vdW-DF3-opt2 gives erbium (P6₃/mmc, No. 194) a B0 of 46 GPa. Experiment gives Er (P63/mmc) a bulk modulus of 41.1 GPa (298 K, isothermal).
PBEsol, at 300 K with vibrations, on the crystal relaxed again in that gives zinc-blende cadmium telluride a volume per atom of 34.4 A^3/atom. In experiments on CdTe (F-43m), the volume is 34.01 Å³/atom (diffraction).
HSEsol predicts that Th3P4-type hafnium(IV) nitride has a volume per atom of 10.5 A^3/atom. When it is measured, the volume is 10.75 Å³/atom (diffraction).
r²SCAN+D3 gives double perovskite Cs2NaFeCl6 (Fm-3m) (remark: the highest of several; with HSE06's ε∞) a zone-centre longitudinal optic mode frequency of 300 cm^-1.
DFT-PBE predicts that permingeatite (Cu₃SbSe₄) has an elastic modulus C33 of 74.8 GPa, an elastic modulus C44 of 27.9 GPa and an elastic modulus C66 of 25.8 GPa.
hybrid DFT (HSE06) gives monoclinic sodium aluminum fluoride an ion-clamped dielectric constant of 1.79.
HSE06+D3 predicts that olivine-type lithium nickel phosphate (remark: D3 may have made this false) has a highest Γ-point phonon frequency including LO-TO splitting of 1210 cm^-1.
DD-RSH-CAM with spin-orbit coupling predicts that cesium antimony bromide (P3̄m1, No. 164) (using the r2SCAN-rVV10 relaxed structure) has a theoretical band-gap energy of 2.97 eV. When it is measured, the optical gap is 2.52 eV (powder, absorption edge).
hybrid DFT (HSE06) gives cubic perovskite barium stannate an elastic modulus C33 of 293 GPa, an elastic modulus C44 of 104 GPa and an elastic modulus C66 of 104 GPa.
DFT (r2SCAN) predicts that iron aluminate (Fd3̄m, No. 227) has a volume per atom of 9.6 A^3/atom. When it is measured, the volume is 9.69 Å³/atom (diffraction).
OFR2 gives AuI (P42/ncm) a formation energy from the elements of -0.03 eV/atom. When AuI (P42/ncm) is measured, the formation enthalpy is 0 eV/atom (powder, 298.15 K, evaluated thermochemical table).
DFT-PBE predicts that zirconium tetrachloride (P2/c, No. 13) has a formation energy from the elements of -1.87 eV/atom. When it is measured, the formation enthalpy is -979.8 kJ/mol (monoclinic, 298 K).
r²SCANh predicts that wurtzite CdSe (P63mc) has an a-axis length of 4.335 angstrom and a c lattice constant of 7.062 angstrom. As measured, it has a = 4.3, c = 7.007 Å (wurtzite).
revTPSS gives monoclinic boron sulfide (P2₁/c, No. 14) (remark: it relaxed far from the starting structure) a volume per atom of 33.5 A^3/atom. As measured, B2S3 (P21/c) has a volume of 20.04 Å³/atom (diffraction).
vdW-DF2 gives rock-salt EuTe (Fm-3m) a long-wavelength transverse optical (TO) phonon frequency of 96.1 cm^-1. Experimentally, it has a zone-centre TO phonon of 102.3 cm⁻¹ (IR measurements).
vdW-DF2 predicts that α-sodium thioantimonate has a volume per atom of 25.0 A^3/atom. Measurements on it find a volume of 23.39 Å³/atom (diffraction).